## Li2TaNbO6 in R3, R3 order with 50% unlike pairs
DFT (LDA) results
volume: 11.3 Å³/atom

## O$_{6}$Pb$_{2}$SbTa in #38
DFT-PBEsol results
hole mass (harmonic mean over directions): 0.482 m_e

## InGaTe2, sheet
DFT-HSE06 results
ionization energy: 5.76 eV

## WMoS2Te2 in P3m1
rev-vdW-DF2 results
lattice constant a: 3.348 Å
lattice constant c: 13.28 Å
density: 7.718 g/cm³
mean distance to the nearest neighbour: 2.532 Å
shortest distance from Mo to its first shell of neighbours: 2.434 Å
longest distance from Mo to its first shell of neighbours: 2.718 Å

## fluorite-type CoSi$_{2}$ in #225, [111] axis strained uniaxially by -1.2%
DFT (LDA) results
remark: without LO-TO splitting
top optical phonon: 358 cm-1

## MgI2O6 in P21, +4.5% shear strain between [010] and [001]
DFT-PBE results
remark: doubtful: the k-points may have missed a band edge, or a crossing of bands
mean electron mass: 2.40 m_e

## SZn in #156, [1$\bar{1}$00] axis strained uniaxially by +2.4%
Stillinger-Weber (force field) results
volume: 19.9 Å³/atom
measured: unstrained SZn (16-layer polytype, P63mc): volume 19.78 Å³/atom (diffraction)

## half-Heusler CuMgSn
DFT-PBEsol results
bulk modulus: 73 GPa

## N$_{3}$TaTi$_{2}$ in #8
MACE-MPA-0 (machine-learned potential) results
bulk modulus: 316 GPa

## Co$_{3}$Fe$_{3}$Ni$_{4}$ in #99
DFT-PBE results
net moment: 1.55 μB/atom
measured: Co3Fe3Ni4 (alloy, Fm-3m): saturation moment per atom 1.459 μB (saturation magnetisation from 60-300 K extrapolated to 0 K)

## Fe$_{8}$MoW$_{3}$ in #156, biaxial ε$_{∥}$ = -1%, (10$\bar{1}$0) plane
SevenNet-0 (machine-learned potential) results
volume: 12.1 Å³/atom

## MoW in #65, biaxial ε$_{∥}$ = +0.75%, (010) plane
PW91 results
density of states within about 0.2 eV of the Fermi level: 0.556 states/eV per atom
mean Fermi velocity: 7.533 10⁵ m/s
mean in-plane stress, positive in tension: 3.349 GPa

## N$_{3}$PSi in #38
DFT-r2SCAN results
remark: without LO-TO splitting
top optical phonon: 1150 cm-1

## orthorhombic Ca$_{2}$Si, [010] axis strained uniaxially by -3%
DFT-PBEsol results
lowest optical phonon at the zone centre (negative if imaginary): 93.17 cm⁻¹

## sinoite (N$_{2}$OSi$_{2}$)
DFT-PBE results
calculated band gap: 4.91 eV

## CHf$_{2}$N$_{2}$V in #44, biaxial ε$_{∥}$ = -4.5%, (010) plane
rSCAN results
remark: not the ground state; doubtful
calculated band gap: 0.00 eV

## cubic BaO$_{3}$Ti in #221, constrained to the PbTiO$_{3}$ lattice
DFT-r2SCAN results
calculated band gap: 2.21 eV
measured: unstrained BaO3Ti (Pm-3m): band gap 3.41 eV (thermal gap from high-temperature equilibrium conductivity (above 600 C), conductivity minimum vs PO2)

## N$_{4}$Nb$_{3}$Ta in #25, [010] axis strained uniaxially by -1.5%
CHGNet 0.3.0+D3(BJ) (machine-learned potential) results
volume: 10.8 Å³/atom

## AlGaN$_{2}$ in #160
revPBE results
calculated band gap: 2.56 eV

## Mn2AlB2 MAB phase in Cmmm
DFT (LDA) results
density of states within about 0.2 eV of the Fermi level: 0.743 states/eV per atom
spin polarisation near the Fermi level: 5.74 %
largest spin moment on one atom: 0.101 μB
measured: ordered moment 0.71 μB (for Mn, 1.6 K, neutron powder diffraction)

## rock-salt LaSb in Fm-3m
DFT-PBE results
calculated band gap: 0.00 eV
measured: band gap 0 eV (NaCl type, a metal, no gap)

## InO$_{3}$Sc in #161, +1.5% biaxial strain parallel to (10$\bar{1}$0), zero out-of-plane strain
DFT-PBEsol results
mean distance to the nearest neighbour: 2.093 Å
shortest distance from O to its first shell of neighbours: 2.076 Å
longest distance from O to its first shell of neighbours: 2.296 Å

## NiZnO2 in P1
CHGNet 0.3.0 (machine-learned potential) results
remark: doubtful: it relaxed to a cell whose proportions differ from the given one's by over 8%
shear modulus (Hill average): 23.56 GPa
Young's modulus (Hill average): 65.66 GPa
highest zone-centre vibration of the computed cell: 466.1 cm⁻¹
Poisson's ratio (Hill average): 0.393
longitudinal speed of sound in a polycrystal: 4.888 km/s
transverse speed of sound in a polycrystal: 2.050 km/s

## CoFe in #65, biaxial ε$_{∥}$ = -1%, (001) plane
DFT-PBEsol results
density of states within about 0.2 eV of the Fermi level: 0.900 states/eV per atom
spin polarisation near the Fermi level: -60.62 %
largest spin moment on one atom: 2.545 μB
energy relative to the unstrained cell: 3.607 meV/atom
mean in-plane stress, positive in tension: -4.382 GPa
measured: unstrained CoFe (Pm-3m): ordered moment 2.9 μB (for Fe, ordered alloy, neutron diffraction and magnetometer)